formula; space group; system; theory; remark; volume [Å3/atom]; experimental value
6H-germanium carbide; -; P63mc starting geometry; SevenNet-0 (machine-learned potential); -; 12.2; -
Al₂NP; P3m1; -; DFT (PBEsol); -; 14.9; -
Ga₂Te₅ (digallium pentatelluride); I4/m; -; MACE-MPA-0 (machine-learned potential); -; 32.8; -
L12 Pd₃Fe; -; -; DFT (PBE); -; 14.7; -
Sb₂SSeTe; R3m; biaxially strained by -1.5% in the (0001) plane; PBE+D3(BJ); -; 26.5; -
In2GaAlN4; Cm; -; AM05; -; 13.1; -
NbSi₄C₅; Imm2; -; GFN1-xTB (tight binding); -; 11.8; -
Li₆CO; P6̄m2; -; r2SCAN meta-GGA; -; 9.5; -
ScNbO₄ (scandium niobate); I4₁/a; under 5 GPa pressure; DFT (PBEsol); -; 10.4; -
CdS (cadmium sulfide); R3m; -; r2SCAN meta-GGA; -; 25.5; CdS (F-43m): volume 24.81 Å³/atom (diffraction)
Zn6Te5S; P31m; -; DFT (PBEsol); -; 26.3; -
ordered W₀.₅Mo₀.₅STe; P6̄m2; [0001] axis strained uniaxially by -1%; PET-OMAD-S+D3(BJ) (machine-learned potential); -; 19.2; -
brannerite-type copper metavanadate; C2/m; -; DFT (PBEsol); doubtful; 10.5; -
BIBO (bismuth triborate); -; -; DFT (PBE); doubtful: it relaxed to a cell whose proportions differ from the given one's by over 8%; 12.4; volume 11.13 Å³/atom (diffraction)
SiO₂ (silica); Pna2₁; -; DFT (PBEsol); -; 13.2; SiO2 (P3221): volume 12.57 Å³/atom (diffraction)
Ca₃SnCl₈; P3m1; -; DFT-LDA; -; 25.9; -
NiCu₄; R3̄m; [0001] axis strained uniaxially by +2.4%; MEAM (force field); -; 11.8; -
HfZrO4; P-4m2; -; MACE-MPA-0+D3(BJ) (machine-learned potential); -; 11.3; -
R-Nb2O5; C2/m; +1.5% uniaxial strain along [010]; SevenNet-l3i5 (machine-learned potential); -; 14.8; unstrained Nb2O5 (C2/m): volume 14.64 Å³/atom (diffraction)
La2Ni2I; P-6m2; -0.75% biaxial strain in the (11-20) plane; MACE-MPA-0 (machine-learned potential); -; 26.5; -
ReSTe; R3m; -; PBE+D3(BJ); -; 19.3; ReSTe (F-43m): volume 21.19 Å³/atom (diffraction)
Sr₂CaRu₃O₉; P4/mmm; -; r²SCAN+D3(BJ)-ATM; -; 12.0; -
CoCuAl; P3m1; -; EAM (force field); doubtful: it relaxed to a cell whose proportions differ from the given one's by over 8%; 13.1; -
BP (boron phosphide); P6₃/mmc; -; DFT-LDA; -; 15.4; BP (F-43m): volume 11.68 Å³/atom (diffraction)